* PbIr2B2 (I4/mmm), lattice fixed to that of Ir2GaB2: DFT (r2SCAN) calculated VBM–CBM gap 0.00 eV
* Ta3Hf2Mo3C8 (P2/m): MACE-MPA-0 (machine-learned potential) (remark: without LO-TO splitting) ω_max(Γ) 661 cm-1
* AlN (Fm-3m), +1.5% uniaxial strain along [001], other dimensions held: r2SCANh calculated VBM–CBM gap 6.00 eV; vs measured: unstrained AlN (2H, P63mc): band gap 6.2 eV (direct)
* scandium tantalate (ScTaO4) (P1): hybrid DFT (HSE06) formation energy per atom -3.33 eV per atom
* BaMoSe3 (Pm-3m): DFT-PBEsol bulk modulus B 80 GPa
* Pt2HfSe3Te3 (P31m): r2SCAN+D3(BJ) mean atomic volume 26.5 Å³/atom
* germanium diselenide (GeSe2) (Pbcn): rSCAN density of states within about 0.4 eV of the Fermi energy 0.131 states/eV per atom
* TiMgN2 (I-42d): DFT (r2SCAN) bulk modulus B 153 GPa
* RbPaF6 (Cmme): PET-MAD-S 1.6+D3(BJ) (machine-learned potential) (remark: without LO-TO splitting) ω_max(Γ) 562 cm-1
* Pb2RuCaO6 (R3), ordered, space group R3, 71% unlike pairs: PBEsol+DMFT largest screened d-shell local moment in the paramagnetic phase 1.820 μ_B, highest instantaneous on-site magnetic moment of the d electrons 2.325 μ_B
* Al6P4SbAs (C222): DFT (r2SCAN) formation energy per atom -0.61 eV per atom
* Si8C2SnGe5 (Fmm2): DFT-PBEsol density of states within about 0.4 eV of the Fermi energy 0.168 states/eV per atom
* C10H6Se2 (P-1): HSE06+D3 calculated VBM–CBM gap 3.10 eV
* B2 MgLa (Pm-3m): rVV10 elastic stiffness constant C44 36.59 GPa, Poisson's ratio (Voigt–Reuss–Hill average) 0.254
* Ag5Se2Cl (C2/m): DFT-PBEsol (remark: doubtful: it relaxed to a cell whose proportions differ from the given one's by over 8%) formation energy per atom -0.10 eV per atom
* α-manganese sulfate: DFT (r2SCAN) directional harmonic mean hole mass ⟨1/mh*⟩⁻¹ 1.290 m0, maximum spin magnetic moment on a single atom 4.599 μ_B; vs measured: ordered moment 4.8 μB (orthorhombic, for Mn, 4.2 K)
* ZnCd6 (R-3): PBEsol+SOC (remark: doubtful) density of states within about 0.2 eV of the Fermi energy 0.383 states/eV per atom
* PbTaY (P4/nmm): LDA (VWN) density of states within about 0.2 eV of the Fermi energy 0.949 states/eV per atom
* CuYTe2 (C2/m): DFT (r2SCAN) CBM effective mass 0.50 m0
* Cu2Ba3P4 (C2/m), lattice fixed to that of Ba3Ag2P4: hybrid DFT (HSE06) calculated VBM–CBM gap 0.00 eV
* wurtzite indium arsenide, +1% axial strain in the [0001] direction: DFT-PBEsol mean atomic volume 28.2 Å³/atom; vs measured: unstrained InAs (F-43m): volume 27.79 Å³/atom (diffraction)
* beta-CuCNS (R3m): r2SCANh calculated VBM–CBM gap 3.26 eV; vs measured: optical gap 3.6 eV (β, p-type, absorption edge at 345 nm, diffuse reflectance)
* SrCF (C2/m): RPA@r2SCAN formation energy per atom -2.20 eV per atom
* H2TeAsF5 (P21): DFT (LDA) (remark: doubtful) directional harmonic mean hole mass ⟨1/mh*⟩⁻¹ 1.733 m0
* PdNbSi (Pnma), +2.4% (010) biaxial strain, out-of-plane dimension fixed: DFT (r2SCAN) (remark: doubtful) energy difference ΔE with respect to the unstrained lattice 22.41 meV per atom
* La2RhPdB2N2 (P-4m2): DFT (r2SCAN) lattice constant a 3.869 angstrom, c-axis lattice parameter 7.598 angstrom, mass density 7.837 g/cc, nearest-neighbor distance averaged over all atoms 1.908 angstrom
* NbCuO3 (P21/c): GW (G0W0 from r2SCAN) calculated VBM–CBM gap 1.21 eV; vs measured: NbCuO3 (C2/m): band gap 1.89 eV (powder, diffuse reflectance)
* CoFe4Mn4 (I4/mmm): MS-PBEl density of states within about 0.2 eV of the Fermi energy 0.712 states/eV per atom, degree of spin polarisation around EF 25.41 %, maximum spin magnetic moment on a single atom 2.114 μ_B
* Mn6CN2 (P-31m), pressurized to 10 GPa: hybrid DFT (HSE06) (remark: doubtful) mean atomic volume 10.6 Å³/atom
* Cr3Ta2 (I4/mmm): SevenNet-0 (machine-learned potential) mean atomic volume 14.2 Å³/atom
* Ni2NpSi2 (I4/mmm): DFT (r2SCAN) mean atomic volume 14.9 Å³/atom
* ordered Ge0.5Sn0.5S0.25Te0.75 (P4/mmm): DFT (r2SCAN) lattice constant a 4.272 angstrom, c-axis lattice parameter 12.17 angstrom, mass density 5.964 g/cc, nearest-neighbor distance averaged over all atoms 2.953 angstrom